[DFT (LDA)] TaNbTe4 [P-6m2] (remark: doubtful: it includes the strain energy of another functional's geometry): formation energy = -0.4 eV/atom
[PET-MAD-S 1.6 (machine-learned potential)] tetragonal silicon disulfide (SiS₂) [P4₂/nmc, no. 137] (remark: doubtful: it includes the strain energy of another functional's geometry): formation energy = -0.7 eV/atom [lab value: SiS2 (Ibam): formation enthalpy -250.6 kJ/mol (298 K)]
[PET-OMat-S (machine-learned potential)] tetragonal CoCu₂Sn [P4mm, no. 99]: formation energy = 0.1 eV/atom
[SevenNet-l3i5 (machine-learned potential)] orthorhombic TiSi₂O₆ [C222, no. 21], P2 ordered phase, 33% dissimilar pairs: formation energy = -2.8 eV/atom
[DFT (r2SCAN)] trigonal VTaNb₂N₄ [P3m1, no. 156], P3m1 ordered phase, 14% dissimilar pairs: formation energy = -1.3 eV/atom
[DFT-PBE] tetragonal Nd₂Ni₂Cd [P4/mbm, no. 127]: formation energy = -0.4 eV/atom
[DFT-PBE] orthorhombic ordered Mo₀.₇₅W₀.₂₅S₂ [Imm2, no. 44] (remark: doubtful: it includes the strain energy of another functional's geometry): formation energy = -0.9 eV/atom
[revPBE] Mn6PbGe [P4/mmm] (remark: not the ground state; doubtful: it includes the strain energy of another functional's geometry): formation energy = 0.2 eV/atom
[DFT-PBE] ZrCr6Si6 [P6/mmm]: formation energy = -0.4 eV/atom
[DFT-PBEsol] trigonal PbMgSeTe [P3m1, no. 156]: formation energy = -0.6 eV/atom
[MS2] hexagonal K₅LiSe₃ [P6̄2m, no. 189] (remark: doubtful: it includes the strain energy of another functional's geometry): formation energy = -1.1 eV/atom
[DFT (LDA)] trigonal SnMo₂Te₆ [P3̄m1, no. 164] (remark: doubtful: it includes the strain energy of another functional's geometry): formation energy = 0.0 eV/atom
[PET-OMAD-S (machine-learned potential)] monoclinic PdAg₃Sn₄ [P2/m, no. 10]: formation energy = -0.1 eV/atom
[DFT-PBEsol] gamma-molybdenum monocarbide [P6̄m2, no. 187]: formation energy = -0.2 eV/atom [lab value: formation enthalpy -8.4 kJ/mol (simple hexagonal, 298 K)]
[DFT-PBE] tetragonal ordered Hf₀.₅Zr₀.₅O₂ [I4̄m2, no. 119] (remark: doubtful: it includes the strain energy of another functional's geometry): formation energy = -3.5 eV/atom
[DFT-PBEsol] monoclinic Ti₄CoNi₃Si₄ [Pm, no. 6] (remark: doubtful: it includes the strain energy of another functional's geometry): formation energy = -0.9 eV/atom
[PET-OMat-S (machine-learned potential)] trigonal Pb₃C₂Ge [P3m1, no. 156] (remark: doubtful: it includes the strain energy of another functional's geometry): formation energy = 1.2 eV/atom
[r²SCAN+rVV10] hexagonal tantalum nitride (TaN) [P6₃mc, no. 186]: formation energy = -1.0 eV/atom [lab value: TaN (phase not stated): formation enthalpy -243.3 kJ/mol (298 K)]
[r²SCAN+D3(BJ)] In2Al2P3As [Pm] (remark: doubtful: it includes the strain energy of another functional's geometry): formation energy = -0.5 eV/atom
[DFT-PBE] tetragonal ErCo₉Ge₂ [I4₁/amd, no. 141]: formation energy = -0.2 eV/atom
[r²SCAN+D3(BJ)] rhombohedral InGaS₃ [R32, no. 155] (remark: doubtful: it includes the strain energy of another functional's geometry): formation energy = -0.8 eV/atom
[DFT-PBE] orthorhombic Lu₃V₂Si₃ [Cmcm, no. 63]: formation energy = -0.6 eV/atom
[optB88-vdW] 12R-lead iodide [R3̄m, no. 166]: formation energy = -1.1 eV/atom [lab value: PbI2 (P-3m1): formation enthalpy -175.5 kJ/mol (standard enthalpy quoted from a thermochemical table)]
[MS2] tetragonal MnFeNi₆ [P4/mmm, no. 123] (remark: doubtful: it includes the strain energy of another functional's geometry): formation energy = -0.1 eV/atom
[DFT-PBE] hexagonal NdFe₂In₉ [P6/mmm, no. 191]: formation energy = 0.0 eV/atom
[DFT-PBEsol] monoclinic platinum diphosphide (PtP₂) [C2/c, no. 15]: formation energy = -0.6 eV/atom
[DFT-PBE] orthorhombic ordered Hf₀.₅Zr₀.₅N [Fdd2, no. 43] (remark: doubtful: it includes the strain energy of another functional's geometry): formation energy = -1.7 eV/atom
[PET-OMat-S (machine-learned potential)] rhombohedral Ta₂CSi [R3̄m, no. 166]: formation energy = -0.4 eV/atom
[PBEsol+D3(BJ)] Ag2CdSn [P3m1] (remark: doubtful: it includes the strain energy of another functional's geometry): formation energy = 0.1 eV/atom
[PBE+D3(BJ)] rhombohedral antimony trisulfide (Sb₂S₃) [R3̄m, no. 166]: formation energy = -0.3 eV/atom [lab value: Sb2S3 (amorphous, orange): formation enthalpy -36 kcal/mol (298 K)]
[AM05] tetragonal HfWO₅ [I4mm, no. 107]: formation energy = -2.6 eV/atom
[r²SCAN+SOC] rhombohedral Pb₂CGe [R3m, no. 160] (remark: doubtful: it includes the strain energy of another functional's geometry): formation energy = 1.0 eV/atom